Task: estimate the PBEsol+DMFT at 600 K with a fixed double counting, paramagnetic result for ScFe6Ga6 (space group Immm, orthorhombic) (double counting: fixed, kelvin: 600).
Answer: paramagnet's gap by DMFT 0.0 eV, mass enhancement by DMFT 3.8, electronic heat capacity coefficient γ by DMFT, per formula unit 233.3 mJ/(mol K²), paramagnet's largest lasting local moment along one axis by DMFT 1.5 μB and largest instantaneous local moment along one axis by DMFT 2.19 μB

Q: What does r²SCAN+rVV10 give for RuTcI4Cl2 (space group C2/m, monoclinic)?
A: The calculated band gap is 0.45 eV.

Q: What does r2SCAN give for CuAsO4 (space group P42/m, tetragonal)?
A: The volume is 13.1 Å³ per atom.

Q: What does r²SCAN+U give for 3R-silver nickelate (space group R-3m, rhombohedral)?
A: The largest atomic moment is 1.26 μB, the magnetisation is 0.25 T and the size of the spin polarisation at Fermi level is 100 %.
Experiment gives AgNiO2 (2H hexagonal, charge-ordered sqrt3 x sqrt3 cell, P6322) an ordered moment of 1.522 μB (for Ni, 4 K, neutron powder diffraction).

Task: estimate the r²SCAN+U result for MgFe3O5 (space group Cmcm, orthorhombic).
Answer: volume 10.0 Å³ per atom

Task: estimate the r²SCAN+U result for CoFeSiO4 (space group Imma, orthorhombic).
Answer: density 4.98 g/cm³ and energy above competing phases 15 meV/atom

Task: estimate the r2SCAN result for SrCm2HfO6 (space group P21, monoclinic).
Answer: energy of formation -3.52 eV per atom

Q: What does r2SCAN give for LiGe (space group P42/mmc)?
A: The calculated band gap is 0.00 eV.